Computed values

HSE06+D3 run on rhombohedral S in R-3, at 1 GPa finished: average volume per atom = 23.2 Å³ per atom; vs expt.: S (R-3) at ambient pressure: volume = 23.56 Å³/atom (183 K, diffraction)
MACE-MPA-0 (machine-learned potential) run on Sc2BC2 in No. 139, +1.5% isotropic strain within the (001) plane finished: average volume per atom = 12.0 Å³ per atom
PET-OMat-S (machine-learned potential) run on Ir-Ni-Cu-Al compound Ir2NiCuAl6 in No. 38, P = 5 GPa finished: average volume per atom = 13.4 Å³ per atom
r²SCAN run on Heusler TiRu2Al in Fm-3m finished: average volume per atom = 13.9 Å³ per atom